USi (Pnma): calculated and measured properties

Formation energy. Calculations give -0.218 eV/atom with PBE and -0.368 eV/atom with r2SCAN. Experiment gives -80.3 kJ/mol, or -0.416 eV/atom (formation enthalpy, orthorhombic) and -83.65 kJ/mol, or -0.4335 eV/atom (formation enthalpy, orthorhombic FeB-type, tabulated experimental value).

Density. Calculations give 11.27 g/cm³ with PBE, 11.75 g/cm³ with r2SCAN and 12.01 g/cm³ with PBEsol. In the lab it is 10.4 g/cm³ (ζ, orthorhombic).